1T-titanium disulfide; MS2; mean atomic volume 21 Å3/atom [experiment: volume 19.14 Å³/atom (diffraction)]
orthorhombic yttrium orthoferrite; PBE+D3 (remark: of the electrons alone, at long wavelengths); refractive index (RI) 3.49; refractive index anisotropy (Δn) 0.230 [experiment: size of the birefringence 0.034 (single crystal, n_a - n_b, light along c, wavelengths 1100-1800 nm; later compensator data somewhat smaller, polarization rotation spectrum)]
La3CuGeSe7 in P63, on the r2SCAN+rVV10 structure; DD-r²SCANH with spin-orbit coupling; calculated bandgap energy 2.2 eV [experiment: band gap 2.0 eV (hexagonal, approximate value)]
nickel subsulfide in R32; DFT (LDA); mean atomic volume 12 Å3/atom [experiment: volume 13.50 Å³/atom (diffraction)]
CASN in Cc; MS2; calculated minimum direct band gap 3.72 eV [experiment: CaAlSiN3 (orthorhombic, Cmc21): band gap 4.91 eV]
Sm2Mn3Sb4S12 in C2/m; r²SCANh; formation energy -1.1 eV per atom
Ti3GeC2 in P63/mmc; revPBE+D3; bulk modulus 197 GPa [experiment: bulk modulus 179 GPa (anvil cell compression)]
rubidium cobalt fluoride in Pm-3m; r²SCAN0; mean atomic volume 14 Å3/atom
chalcopyrite AgFeSe2 in I-42d; HSEsol; calculated bandgap energy 1.6 eV [experiment: band gap 0.23 eV (chalcopyrite)]
forsterite (Mg2SiO4) in Pnma; rev-vdW-DF2; mean atomic volume 11 Å3/atom [experiment: volume 10.33 Å³/atom (298 K, diffraction)]
La3S4 in I-43d; r²SCAN0; unit cell dimension a 8.739 Å [experiment: a = 8.724 Å (single crystal, 300 K)]
D022 VNi3; DFT-r2SCAN; magnetic moment per atom 0.0 μ_B/atom
eta-TiNi3; B3LYP; modulus of elasticity in shear (isotropic) 91.2 GPa; Young's modulus of a randomly oriented polycrystal 236 GPa; orientation-averaged Poisson's ratio 0.296; stiffness matrix element C11 325 GPa; stiffness matrix element C12 125 GPa; stiffness matrix element C13 127 GPa
Sc5 Sn3 in P63/mcm; DFT-PBEsol; formation energy -0.7 eV per atom
chalcopyrite zinc silicon arsenide; RPBE; mean atomic volume 23 Å3/atom
BiTeCl in P63mc; vdW-DF3-opt2; formation energy -0.7 eV per atom [experiment: formation enthalpy -165 kJ/mol (give or take 0.023, at 298 K, from vapour pressures)]